First-principles data

formula	space group	case	method	remark	theoretical band gap Eg [eV]	measured
ZnHgAsBr	R3m, rhombohedral	-	GGA-PBEsol	-	0.0	-
tin platinum selenide (SnPtSe4)	-	sheet, -3% biaxial strain in its plane	GGA-PBE	-	0.7	-
ordered Al0.5Ga0.5N	P3m1, trigonal	on the lattice of AlInN2	AM05	-	1.5	-
ordered Hf0.25Zr0.75O2	P-42m, tetragonal	-3% biaxial strain in the (110) plane	HSE	-	5.7	-
6H-ZnS	-	+1.6% biaxial strain in the (0001) plane	GGA-PBEsol	-	2.0	unstrained ZnS (6H, P63mc): band gap 3.84 eV
Al4P3As	Amm2	+1% biaxial strain in the (001) plane	GW (G0W0 from PBE)	doubtful: the step to a band edge, which was taken from another method's bands, may not hold here	2.1	-
Ba3HfZr2O9	P4/mmm	-	GGA-PBE	-	3.2	-
WSSe	R3m, rhombohedral	-	HSE06@PBE	-	1.2	WSSe (R3m): optical gap 1.77 eV (film, 1 layer, 295 K, micro-photoluminescence peak)
BaSrRuTiO6	P4/nmm, tetragonal	-	LDA	-	0.0	-
ordered CuIn0.5Al0.5O2	P-3m1, trigonal	-	GW (G0W0 from PBE)	-	1.9	-
Ge4S2SeTe	Cm	-	r²SCAN	-	1.0	-
ordered Cd0.5Zn0.5Se	P3m1, trigonal	-	GGA-PBE	-	0.8	Cd0.5Zn0.5Se (alloy, F-43m): band gap 2.1 eV (experimental value quoted from Adachi's 2009 compilation)